{"compound": "niobium germanide NbGe2", "space_group": "I4/mmm", "system": "same cell size and shape as VGe2", "method": "LDA", "frequency of the lowest Γ-point optical mode (negative values denote imaginary frequencies) [1/cm]": 212.2}
{"compound": "ordered Ga0.25Al0.75As0.25Sb0.75", "space_group": "Amm2", "method": "HSE06", "frequency of the lowest Γ-point optical mode (negative values denote imaginary frequencies) [1/cm]": 52.73}
{"compound": "calcium cobalt carbide Ca3CoC4", "space_group": "C2/m", "system": "under biaxial strain of +0.5% in the (100) plane", "method": "r2SCAN", "remark": "without LO-TO splitting", "maximum zone-center phonon frequency (no LO-TO splitting) [1/cm]": 1644}
{"compound": "barium nickel oxide Ba3NiO4", "space_group": "R-3c", "system": "ε = +2.4% along [11-20], all other strain components zero", "method": "PBEsol", "remark": "without LO-TO splitting", "maximum zone-center phonon frequency (no LO-TO splitting) [1/cm]": 590}
{"compound": "Ac2ClNO", "space_group": "I-4m2", "method": "LDA", "cell volume per atom [Å3/atom]": 22}
{"compound": "lanthanum yttrium lutetium oxide La2YLuO6", "space_group": "P21/c", "method": "PBEsol", "static k value": 38}
{"compound": "PtIn2", "space_group": "Fm-3m", "method": "PET-OMAD-S (machine-learned potential)", "cell volume per atom [Å3/atom]": 22, "experiment": "volume 21.48 Å³/atom (diffraction)"}
{"compound": "NaGeAs", "space_group": "R3m", "method": "SevenNet-l3i5+D3(BJ) (machine-learned potential)", "ΔE_f [eV/atom]": -0.3}
{"compound": "lead telluride PbTe", "space_group": "P63/mmc", "system": "under biaxial strain of +1.2% in the (11-20) plane", "method": "MACE-MPA-0 (machine-learned potential)", "elastic strain energy [meV/atom]": 1.940, "⟨σ_∥⟩ (tension positive) [GPa]": 0.717}
{"compound": "Ta-Ag-Zn compound TaAgZn2", "space_group": "P4mm", "method": "r2SCAN", "theoretical bandgap energy [eV]": 0.0}
{"compound": "C5Si4Ti", "space_group": "I-4m2", "method": "PET-MAD-S 1.6+D3(BJ) (machine-learned potential)", "frequency of the lowest Γ-point optical mode (negative values denote imaginary frequencies) [1/cm]": 168.4, "mean phonon thermal conductivity κ_ph at a temperature of 300 K [W/(m·K)]": 174.8, "κ_L perpendicular to c at 300 K [W/(m·K)]": 217.3, "average κ_L at 300 K (isotopically pure) [W/(m·K)]": 200.7}
{"compound": "ordered AlSe0.5S0.5", "space_group": "P2/m", "method": "BLYP+D3(BJ)", "compression modulus [GPa]": 42}
{"compound": "potassium aluminum niobium oxide KAl2NbO6", "space_group": "R3", "method": "r2SCAN+D3(BJ)", "average electron effective mass [m_e]": 2.04}
{"compound": "ordered GaP0.75Sb0.25", "space_group": "I-42m", "method": "rev-vdW-DF2", "remark": "doubtful: it includes the strain energy of another functional's geometry", "ΔE_f [eV/atom]": -0.3}
{"compound": "Ta-W-Ru compound TaW2Ru", "space_group": "C2/m", "method": "MS0", "DOS within ~0.2 eV of E_F [states/eV per atom]": 0.699, "average Fermi velocity [10⁵ m/s]": 5.114}
{"compound": "Hf-Ti-V-Mn compound HfTi2V6Mn3", "space_group": "Immm", "method": "r2SCAN+rVV10", "DOS within ~0.4 eV of E_F [states/eV per atom]": 0.969, "mixing energy relative to TiV2Mn and HfV2Mn in the Immm structure [meV/atom]": 4.062}
{"compound": "ordered Ga0.75Al0.25Sb0.25As0.75", "space_group": "Pmm2", "method": "AM05", "remark": "doubtful: the gap is so narrow that the bands may be inverted", "harmonic mean of the directional hole effective masses [m_e]": 0.073}
{"compound": "C3SSe2Y6", "space_group": "C2/m", "system": "under biaxial strain of +1% in the (001) plane", "method": "r2SCAN", "a-axis length [Å]": 6.569, "unit cell dimension b [Å]": 11.38, "lattice constant c [Å]": 6.821, "theoretical density [g/cc]": 5.225, "mean nearest-neighbour (NN) spacing [Å]": 2.633, "minimum first-shell coordination distance d_min of Se [Å]": 2.908}
{"compound": "Ag", "space_group": "Fm-3m", "system": "-0.8% uniaxial strain along [111]", "method": "SCC-DFTB (tight binding)", "DOS within ~0.2 eV of E_F [states/eV per atom]": 0.337, "average Fermi velocity [10⁵ m/s]": 11.69, "elastic strain energy [meV/atom]": 0.288, "applied uniaxial stress (σ > 0 for tension) [GPa]": -0.651}
{"compound": "Eu4OSb2", "space_group": "I4/mmm", "method": "PBEsol+SOC", "DOS within ~0.2 eV of E_F [states/eV per atom]": 1.643, "maximum spin magnetic moment on a single atom [Bohr magnetons]": 6.595, "highest atom-resolved orbital moment m_L in absolute value [Bohr magnetons]": 0.288}
{"compound": "bismuth scandium aluminum oxide Bi2ScAlO6", "space_group": "R3", "system": "under biaxial strain of +1.5% in the (0001) plane, other dimensions fixed", "method": "HSE06", "theoretical E_g (direct) [eV]": 4.209}
{"compound": "beta-NOTa", "method": "r2SCAN+D3(BJ)-ATM", "theoretical E_g (direct) [eV]": 2.579, "experiment": "smallest direct gap 2.67 eV (powder, optical)"}
{"compound": "ordered SrTe0.2S0.6Se0.2", "space_group": "Cm", "method": "SevenNet-0 (machine-learned potential)", "compression modulus [GPa]": 42}
{"compound": "beryllium cadmium selenide BeCdSe2", "space_group": "Cm", "system": "at a pressure of 1.5 GPa", "method": "PBEsol", "frequency of the lowest Γ-point optical mode (negative values denote imaginary frequencies) [1/cm]": 35.79, "mean clamped-ion dielectric constant": 7.028, "mean long-wavelength refractive index": 2.651}